Simulation summary

AuScGe (P6_3mc)
functional: PBE
unit-cell parameter a: 4.368 angstrom
lattice parameter c: 6.911 angstrom
crystal density: 9.149 g cm⁻³
average nearest-neighbour interatomic distance: 2.698 angstrom
experimental value: a = 4.308 Å (Guinier powder X-ray diffraction)

PbHfO4 (P-4m2), 5 GPa
functional: PBEsol
unit-cell parameter a: 3.602 angstrom
lattice parameter c: 5.361 angstrom
crystal density: 10.73 g cm⁻³
average nearest-neighbour interatomic distance: 2.080 angstrom

SiS2-type BeBr2
functional: PBE+D3(BJ)
unit-cell parameter a: 5.505 angstrom
unit-cell parameter b: 10.42 angstrom
lattice parameter c: 5.499 angstrom
crystal density: 3.554 g cm⁻³
average nearest-neighbour interatomic distance: 2.189 angstrom
distance from bromine to the closest atom in its first coordination shell: 2.189 angstrom
experimental value: a = 5.569, b = 10.405, c = 5.543 Å (diffraction, on the paper's own axes), density 3.47 g/cm³ (298 K)

Ti4Ca2SrBaO12 (I4/mmm)
functional: PBE
unit-cell parameter a: 5.562 angstrom
lattice parameter c: 15.71 angstrom
crystal density: 4.705 g cm⁻³
average nearest-neighbour interatomic distance: 2.108 angstrom
distance from titanium to the closest atom in its first coordination shell: 1.919 angstrom
longest Ti bond length in the first coordination shell: 2.008 angstrom

ZnPbSe2 (P3m1)
functional: PBE
unit-cell parameter a: 4.139 angstrom
lattice parameter c: 8.323 angstrom
crystal density: 5.790 g cm⁻³
average nearest-neighbour interatomic distance: 2.611 angstrom
distance from zinc to the closest atom in its first coordination shell: 2.485 angstrom
longest Zn bond length in the first coordination shell: 2.622 angstrom

VCl3, atomically thin sheet
functional: PBE
unit-cell parameter a: 6.219 angstrom
average nearest-neighbour interatomic distance: 2.383 angstrom
z_max − z_min of the atomic positions: 2.721 angstrom
distance from chlorine to the closest atom in its first coordination shell: 2.383 angstrom
longest Cl bond length in the first coordination shell: 2.383 angstrom

FeB-type TiSi (Pnma), -0.75% uniaxial strain along [001]
functional: PBE
unit-cell parameter a: 6.546 angstrom
unit-cell parameter b: 3.651 angstrom
lattice parameter c: 4.969 angstrom
crystal density: 4.247 g cm⁻³
average nearest-neighbour interatomic distance: 2.479 angstrom
distance from silicon to the closest atom in its first coordination shell: 2.403 angstrom
experimental value: TiSi (Pnma): a = 6.55, b = 3.64, c = 4.99 Å (published cell of synthetic TiSi, on the paper's own axes); unstrained TiSi (FeB type, Pnma): density 4.34 g/cm³

tetragonal SnK2Cl6, [001] axis strained uniaxially by +1.5%
functional: r2SCAN
unit-cell parameter a: 6.937 angstrom
lattice parameter c: 10.48 angstrom
crystal density: 2.698 g cm⁻³
average nearest-neighbour interatomic distance: 2.634 angstrom
distance from tin to the closest atom in its first coordination shell: 2.440 angstrom
longest Sn bond length in the first coordination shell: 2.464 angstrom
experimental value: unstrained SnK2Cl6 (P4/mnc): a = 7.058, c = 9.978 Å (diffraction); unstrained SnK2Cl6 (cubic, Fm-3m): density 2.71 g/cm³

tetragonal WO3 (P4/ncc), [110] axis strained uniaxially by -3%
functional: PBEsol
unit-cell parameter a: 5.151 angstrom
lattice parameter c: 7.887 angstrom
crystal density: 7.359 g cm⁻³
average nearest-neighbour interatomic distance: 1.830 angstrom
distance from oxygen to the closest atom in its first coordination shell: 1.765 angstrom
longest O bond length in the first coordination shell: 1.905 angstrom
experimental value: unstrained WO3 (P21/c): density 7.16 g/cm³; unstrained WO3 (P4/ncc): a = 5.288, c = 7.863 Å (diffraction)

YbMg2SbBi (P3m1)
functional: PBE
unit-cell parameter a: 4.719 angstrom
crystal density: 6.252 g cm⁻³
average nearest-neighbour interatomic distance: 2.976 angstrom
distance from magnesium to the closest atom in its first coordination shell: 2.888 angstrom

MoSi2C3 (P3m1)
functional: PBEsol
unit-cell parameter a: 3.087 angstrom
lattice parameter c: 16.16 angstrom
crystal density: 4.684 g cm⁻³
average nearest-neighbour interatomic distance: 1.911 angstrom
distance from silicon to the closest atom in its first coordination shell: 1.865 angstrom
longest Si bond length in the first coordination shell: 1.953 angstrom

GeSi3 (P3m1), -1.2% biaxial strain in the (0001) plane
functional: PBEsol
unit-cell parameter a: 3.816 angstrom
lattice parameter c: 6.404 angstrom
crystal density: 3.226 g cm⁻³
average nearest-neighbour interatomic distance: 2.351 angstrom
distance from silicon to the closest atom in its first coordination shell: 2.341 angstrom
longest Si bond length in the first coordination shell: 2.404 angstrom

SnTiBa2O6 (Pmm2)
functional: PBEsol
unit-cell parameter a: 4.055 angstrom
unit-cell parameter b: 8.057 angstrom
lattice parameter c: 4.109 angstrom
crystal density: 6.645 g cm⁻³
average nearest-neighbour interatomic distance: 2.128 angstrom

NbZrHf2O8 (Amm2)
functional: PBEsol
unit-cell parameter a: 3.559 angstrom
unit-cell parameter b: 7.118 angstrom
lattice parameter c: 10.22 angstrom
crystal density: 8.587 g cm⁻³
average nearest-neighbour interatomic distance: 2.052 angstrom
distance from hafnium to the closest atom in its first coordination shell: 2.051 angstrom

Gd2ZnPtO6 (P21/c)
functional: PBE+U
unit-cell parameter a: 5.428 angstrom
unit-cell parameter b: 5.816 angstrom
lattice parameter c: 9.464 angstrom
interaxial angle β in the conventional cell: 124.7 deg

Cd2STe (P-4m2), +1.5% biaxial strain in the (110) plane
functional: PBE
unit-cell parameter a: 4.435 angstrom
lattice parameter c: 6.346 angstrom
crystal density: 5.119 g cm⁻³
average nearest-neighbour interatomic distance: 2.678 angstrom
distance from sulfur to the closest atom in its first coordination shell: 2.626 angstrom
longest S bond length in the first coordination shell: 2.626 angstrom

AlInP2 (P3m1), under biaxial strain of -1% in the (11-20) plane
functional: PBEsol
unit-cell parameter a: 3.977 angstrom
lattice parameter c: 6.520 angstrom
crystal density: 3.755 g cm⁻³
average nearest-neighbour interatomic distance: 2.399 angstrom
distance from aluminum to the closest atom in its first coordination shell: 2.352 angstrom
longest Al bond length in the first coordination shell: 2.414 angstrom

Ga2MnSe4 (I-42m), under biaxial strain of -0.8% in the (001) plane
functional: PBE
unit-cell parameter a: 5.488 angstrom
lattice parameter c: 11.76 angstrom
crystal density: 4.784 g cm⁻³
average nearest-neighbour interatomic distance: 2.472 angstrom
distance from gallium to the closest atom in its first coordination shell: 2.464 angstrom
longest Ga bond length in the first coordination shell: 2.464 angstrom

SnNbS4 (P2/m), [010] axis strained uniaxially by -2.25%
functional: PBE+D3(BJ)
unit-cell parameter a: 5.619 angstrom
unit-cell parameter b: 3.419 angstrom
lattice parameter c: 6.473 angstrom
crystal density: 4.540 g cm⁻³
average nearest-neighbour interatomic distance: 2.490 angstrom
distance from sulfur to the closest atom in its first coordination shell: 2.473 angstrom

VNa3S2O9 (P2_1/m)
functional: PBE+U
unit-cell parameter a: 6.536 angstrom
unit-cell parameter b: 6.616 angstrom
lattice parameter c: 9.454 angstrom
interaxial angle β in the conventional cell: 109.5 deg

CdO (Fm-3m), 4 GPa
functional: r2SCAN
unit-cell parameter a: 4.685 angstrom
crystal density: 8.295 g cm⁻³
average nearest-neighbour interatomic distance: 2.342 angstrom
distance from cadmium to the closest atom in its first coordination shell: 2.342 angstrom
longest Cd bond length in the first coordination shell: 2.342 angstrom
relative change in volume ΔV/V0: -2.488 %
experimental value: CdO (Fm-3m) at ambient pressure: a = 4.69 Å, density 8.15 g/cm³ (293 K, crystalline)

LaYCo4Au4As4 (Pm), -1% uniaxial strain along [100]
functional: PBEsol
unit-cell parameter a: 7.426 angstrom
unit-cell parameter b: 3.765 angstrom
lattice parameter c: 8.403 angstrom
crystal density: 11.02 g cm⁻³
average nearest-neighbour interatomic distance: 2.494 angstrom
distance from lanthanum to the closest atom in its first coordination shell: 2.999 angstrom

ZnBaOSe (Pm)
functional: PBE
unit-cell parameter a: 7.223 angstrom
unit-cell parameter b: 3.843 angstrom
lattice parameter c: 13.37 angstrom
crystal density: 5.335 g cm⁻³
average nearest-neighbour interatomic distance: 2.270 angstrom
interaxial angle β in the conventional cell: 92.91 deg

Zn5MgSe3Te3 (P3m1)
functional: PBEsol
unit-cell parameter a: 4.170 angstrom
lattice parameter c: 20.57 angstrom
crystal density: 5.204 g cm⁻³
average nearest-neighbour interatomic distance: 2.501 angstrom
distance from selenium to the closest atom in its first coordination shell: 2.438 angstrom
longest Se bond length in the first coordination shell: 2.553 angstrom